Calculated properties

With HSE06, we obtain for ThAgPO (P4/nmm) a calculated VBM–CBM gap of 0.41 eV.
With HSE06, we obtain for IrAcLiO5 (C2/c, No. 15) a calculated VBM–CBM gap of 1.57 eV.
With r2SCAN, we obtain for InCuPdBa (R3m, No. 160) a calculated VBM–CBM gap of 0.00 eV.
Calculations on CuCoSr2N (P4/mmm, No. 123) with r2SCAN yield a calculated VBM–CBM gap of 0.00 eV.
Calculations on GeAs2 (Pbam, No. 55) with HSE06 yield a calculated VBM–CBM gap of 1.26 eV. In experiments on GeAs2 (Pbam), the band gap is 1.06 eV.
With r2SCAN, we obtain for SnIrRuZr (I-4m2, No. 119) a calculated VBM–CBM gap of 0.00 eV.
With HSE06, we obtain for Ni8Sn2Ge (Immm) a calculated VBM–CBM gap of 0.00 eV.
With r²SCAN+rVV10, we obtain for PaCu2Ba2Se5 (C2/m, No. 12) a calculated VBM–CBM gap of 0.34 eV.
Calculations on C2H6CdO6 (P21/c, No. 14) with HSE06 yield a calculated VBM–CBM gap of 6.56 eV.
Calculations on YMgPt6 (P4/mmm) with r2SCAN yield a calculated VBM–CBM gap of 0.00 eV.
Calculations on MnCd2I6 (P-31m, No. 162) with HSE06 yield a calculated VBM–CBM gap of 3.20 eV.
With r2SCAN, we obtain for Ga2Cu3Sr2 (C2/m, No. 12) a calculated VBM–CBM gap of 0.00 eV.
Calculations on Y2BaO4 (Pnma, No. 62) with GW (G0W0 from r²SCAN) yield a calculated VBM–CBM gap of 5.48 eV.
With HSE06, we obtain for PdLaSbO6 (P312, No. 149) a calculated VBM–CBM gap of 3.55 eV.
With HSE06, we obtain for AgLi2As (P63/mmc, No. 194) a calculated VBM–CBM gap of 0.00 eV.
With HSE06, we obtain for Pd2AgF6 (C2/m, No. 12) a calculated VBM–CBM gap of 1.45 eV.
Calculations on BeCdBr4 (P-42c, No. 112) with r²SCAN+rVV10 yield a calculated VBM–CBM gap of 3.59 eV.
Calculations on Cs2SiOS2 (P-1, No. 2) with HSE06 yield a calculated VBM–CBM gap of 4.48 eV.
Calculations on KPaBr5 (C2/c) with r²SCAN+rVV10 yield a calculated VBM–CBM gap of 1.09 eV.
Calculations on UCdTl2S4 (P2/m, No. 10) with HSE06 yield a calculated VBM–CBM gap of 2.05 eV.
With r2SCAN, we obtain for Cr2Zr2Ge2C (C2/m, No. 12) a calculated VBM–CBM gap of 0.00 eV.
Calculations on SrCd2Br6·8H2O (P21212) with HSE06 yield a calculated VBM–CBM gap of 4.33 eV.
With HSE06, we obtain for alpha-LaS2 (P21/c) a calculated VBM–CBM gap of 1.33 eV.
Calculations on SrHfP2O8 (C2/c, No. 15) with r2SCAN yield a calculated VBM–CBM gap of 5.70 eV.
Calculations on Al2SiO5 (Pm, No. 6) with HSE06 yield a calculated VBM–CBM gap of 6.17 eV. Experimentally, Al2SiO5 (Pnma) has a band gap of 9.1 eV (single crystal, XPS valence edge plus core-level electron energy loss onset).
With r2SCAN, we obtain for In4Ir2Y5 (Pbam, No. 55) a calculated VBM–CBM gap of 0.00 eV.
Calculations on Na2Pb3ZrTe6 (C2/m) with r²SCAN+rVV10 yield a calculated VBM–CBM gap of 0.86 eV.
With HSE06, we obtain for IrFeLaSi2 (I-4m2, No. 119) a calculated VBM–CBM gap of 0.00 eV.
Calculations on Ba3In2MoO9 (P-3m1) with HSE06 yield a calculated VBM–CBM gap of 3.01 eV.
Calculations on C20H16N2 (P21, No. 4) with HSE06 yield a calculated VBM–CBM gap of 3.14 eV.
Calculations on ZnGa3ON3 (P1) with HSE06 yield a calculated VBM–CBM gap of 0.85 eV.
Calculations on CrTi6S12 (C2/m) with HSE06 yield a calculated VBM–CBM gap of 0.00 eV.